Simulation summary

| Crystal | Symmetry | Case | Method | Remark | Result | experiment |
|---|---|---|---|---|---|---|
| tetragonal LaCs₃I₆ | P4₂/m, tetragonal | - | r²SCAN | - | magnetic moment per atom 0.0 μB per atom | - |
| inverse spinel magnesium gallium oxide | Imma, orthorhombic | - | HSE | - | volume per atom 10 A^3/atom | - |
| orthorhombic magnesium thioaluminate | Pnma, orthorhombic | - | r²SCAN | - | volume per atom 19 A^3/atom | volume 19.10 Å³/atom (diffraction) |
| tetragonal Ca₃BN₃ | P4/mmm, tetragonal | - | r²SCAN+rVV10 | - | formation energy from the elements -1.3 eV per atom | - |
| Rb2MoO4 | C2/m | - | r²SCAN | - | electron polaron level depth (E_CBM − ε_pol) 2.19 eV; electron self-trapping energy 0.93 eV | - |
| AuIn17Se27 | P1 | - | r²SCAN+rVV10 | - | magnetic moment per atom 0.0 μB per atom | - |
| orthorhombic Sn₃In₃IrNi₅ | Pmm2, orthorhombic | - | r²SCAN | - | formation energy from the elements -0.2 eV per atom | - |
| monoclinic Sn₂Be₂AsP₃ | C2, monoclinic | Si_P center | the study of a defect (r²SCAN, against HSE06's band edges) | - | defect formation energy (DFE) with E_F at the center of the band gap, under defect-favoring growth conditions 1.78 eV; defect formation energy E_f (most stable site, E_F at mid-gap, growth conditions favoring the defect) 1.78 eV | - |
| tetragonal VZrGe | I4/mmm, tetragonal | species: O2 | r²SCAN | - | negative of the reaction energy for O₂ uptake 9.88 eV per molecule; first-step gravimetric O₂ capacity 9.5 % | - |
| Mo2RhB2 | Pnnm | (010) surface | r²SCAN | - | workfunction 5.1 eV | - |
| perovskite gadolinium orthochromite | - | (301) slab | r²SCAN | may be polar | surface energy 1.8 J m-2 | - |
| Ni4Sb3Te5 | R3 | - | r²SCAN+rVV10, for its lowest face | - | E_surf 0.62 J m-2; electron work function 4.67 eV | - |
| Ba2DySbO6 | Fm-3m | - | DD-r²SCANH | 4f levels left out | theoretical band gap E_g 6.9 eV | band gap 4.52 eV (UV-Vis reflectance) |
| triclinic Pt₂PbO₄ | P1̄, triclinic | - | r²SCAN | - | volume per atom 13 A^3/atom | - |
| perovskite BiSrO₃ | - | - | r²SCAN | - | formation energy from the elements -2.0 eV per atom | - |
| monoclinic silver bismuth tungstate | C2/m, monoclinic | - | r²SCAN | - | volume per atom 13 A^3/atom | - |
| triclinic ordered ZrSn₀.₂₅Si₁.₇₅ | P1̄, triclinic | - | r²SCAN | - | rigidity modulus 87 GPa; E-modulus 211 GPa | - |
| orthorhombic Sr₁₁Sb₁₀ | Immm, orthorhombic | - | r²SCAN | - | average vacancy-set energy 0.38 eV | - |
| cubic Y2O3 | Ia-3 | - | HSE | - | theoretical E_g^dir 5.72 eV; calculated density 5.05 g/cm³ | band gap 5.6 eV (approximate), density 5.03 g/cm³ (cubic, X-ray density) |
| Li3Cr2(PO4)2F2 | P-1 | - | r²SCAN+U | - | volume per atom 11 A^3/atom | - |
| monoclinic Sn₈Ti₁₅SiO₄₈ | C2, monoclinic | - | r²SCANh | - | volume per atom 11 A^3/atom | - |
| monoclinic Ga₄In₂O₉ | C2/m, monoclinic | - | HSE | - | theoretical band gap E_g 3.6 eV | - |
| rhombohedral Li₃Bi₅P₆O₂₄ | R3, rhombohedral | - | r²SCAN | - | self-trapping energy of the hole polaron 1.05 eV; depth of the hole polaron level 2.70 eV | - |
| V2Ru3Ge2 | R3m | - | r²SCAN | - | magnetic moment per atom 0.0 μB per atom | - |